First-principles data

Formula; Space group; Case; Method; Remark; Result; experiment
scandium tantalate (ScTaO4); Cmmm; -2% uniaxial strain along [010]; DFT-PBEsol; -; "maximum first-shell bond length around scandium 2.095 Å; average strain perpendicular to the loading direction 0.272 %"; -
Al5InP2Sb4; Cm; -; PET-MAD-S 1.6 (machine-learned potential); without LO-TO splitting; maximum zone-center phonon frequency (no LO-TO splitting) 391 cm-1; -
Rb2SiSb2; Ibam; -; r2SCAN+D3(BJ)-ATM; -; average volume per atom 38.5 Å^3/atom; -
MnGeO2; Cmc21; +2% biaxial strain in the (010) plane, other dimensions held; DFT-HSE06; -; calculated Eg 2.35 eV; -
AlCuMg2Se4; I-42m; -; vdW-DF; without LO-TO splitting; maximum zone-center phonon frequency (no LO-TO splitting) 331 cm-1; -
Co2Mn; Fd-3m; -; WC; -; average volume per atom 11.8 Å^3/atom; -
Ir2NiOsTa2Zn2; C222; P-4m2 order; BEEF-vdW; -; calculated Eg 0.00 eV; -
Al2Ga3P4Sb; R3m; -; TASK; -; "directionally averaged hole effective mass (harmonic mean) 0.231 m_e; median energy of optical excitations 5.424 eV"; -
Ag2GeSSe2; Cmc2_1; +2.4% biaxial strain in the (001) plane; DFT-r2SCAN; -; calculated direct band gap 0.774 eV; -
Li2PbSn3Te6; C2/m; -; vdW-DF-cx; -; mean density of states in a window of roughly ±0.4 eV centred on EF 0.388 states/eV per atom; -
MgC2; P42/mnm; -0.8% biaxial strain in the (001) plane; DFT-HSE06; -; "E_onset (α = 10 μm⁻¹) 5.849 eV; reflectance R at λ = 589 nm 11.55 %; refractive index n (λ = 589 nm) 2.029; extinction coefficient k at 589 nm 0.000; refractive index n (λ = 193 nm) 2.972; extinction coefficient k at 193 nm 1.165"; -
Ge3N4O2Si; P1; +1.5% biaxial strain in the (001) plane; SevenNet-0 (machine-learned potential); -; average volume per atom 14.0 Å^3/atom; -
BaLa4Sr4; I4/mmm; -; SevenNet-l3i5 (machine-learned potential); -; compression modulus 21 GPa; -
Hf2InOs; P4/mmm; -; WC; doubtful; "mean density of states in a window of roughly ±0.2 eV centred on EF 0.680 states/eV per atom; mean Fermi velocity ⟨vF⟩ 3.018 10⁵ m/s"; -
Al2Co4GeSi3; Cm; at 15 GPa; LAK; -; mean density of states in a window of roughly ±0.2 eV centred on EF 0.271 states/eV per atom; -
Mg2Se5TeZn4; Cm; +1% biaxial strain in the (100) plane; DFT-PBEsol; -; average volume per atom 24.9 Å^3/atom; -
C14H14N4O6; P-1; -2.4% uniaxial strain along [010]; rVV10; -; average volume per atom 8.8 Å^3/atom; unstrained C14H14N4O6 (P-1): volume = 8.87 Å³/atom (100 K, diffraction)
Na2TaBiO6; R3; -; DFT-PBEsol; -; directionally averaged hole effective mass (harmonic mean) 3.748 m_e; -
As4IrRh3Zr4; P-43m; -; DFT (LDA); -; average volume per atom 18.1 Å^3/atom; -
VPt2SSe5; P3m1; on the lattice of TaPt2SSe5; rVV10; -; "second-order elastic constant C13 22.17 GPa; second-order elastic constant C33 22.06 GPa; second-order elastic constant C44 12.07 GPa; maximum spin magnetic moment on a single atom 1.409 Bohr magnetons; Poisson's ratio (Hill) 0.287"; -
CsLaO6Sn2; P4/mmm; -; DFT-PBEsol; -; enthalpy of formation -2.18 eV/atom; -
Al4CO4; Cmc21; +0.5% uniaxial strain along [001]; DFT-PBEsol; -; average volume per atom 12.6 Å^3/atom; unstrained Al4CO4 (Cmc21): volume = 12.46 Å³/atom (diffraction)
NiAs-type aluminum arsenide; -; -1% uniaxial strain along [0001]; DFT-r2SCAN; -; average volume per atom 18.0 Å^3/atom; unstrained AlAs (F-43m): volume = 22.67 Å³/atom (diffraction)
nitrogen (N); C2/m; at 1.5 GPa; HSE06+D3; -; electron band mass 1.72 m_e; -
TaW2Mo5; P4/mmm; -; MS1; -; "mean density of states in a window of roughly ±0.4 eV centred on EF 0.453 states/eV per atom; energy relative to the ordered I4/mmm structure -1.072 meV per atom"; -
S3SnSr2; C2/c; -; DFT-HSE06; -; enthalpy of formation -1.63 eV/atom; -
TiTa2Mo4; C2/m; -; WC; -; mean density of states in a window of roughly ±0.2 eV centred on EF 0.738 states/eV per atom; -
CdHg3Te4; I-42m; -1% biaxial strain in the (100) plane; PET-OMAD-S (machine-learned potential); -; "elastic strain energy 0.475 meV per atom; half-trace of the in-plane stress tensor (compression negative) -0.254 GPa"; -
B1 yttrium mononitride; -; -1.5% biaxial strain in the (111) plane; BEEF-vdW; -; average volume per atom 14.5 Å^3/atom; unstrained YN (Fm-3m): volume = 14.65 Å³/atom (diffraction)
Co3CuNi4; Cm; -; DFT-PBEsol; -; enthalpy of formation 0.04 eV/atom; -
Pb4N2HCl; R-3m; -; DFT-r2SCAN; -; "volumetric mass density 9.216 g/cm^3; nearest-neighbor distance averaged over all atoms 2.648 Å; unit-cell parameter a 3.726 Å; lattice parameter c 40.16 Å; average distance from the Pb site to its first coordination shell 2.600 Å"; -
MoPd3Si5; P3m1; -; PET-OMat-S (machine-learned potential); -; "polycrystalline shear modulus in the Voigt-Reuss-Hill approximation 21.39 GPa; Young's modulus (Voigt–Reuss–Hill average) 60.80 GPa; second-order elastic constant C11 150.8 GPa; second-order elastic constant C12 109.7 GPa; second-order elastic constant C13 116.1 GPa; second-order elastic constant C33 186.7 GPa"; -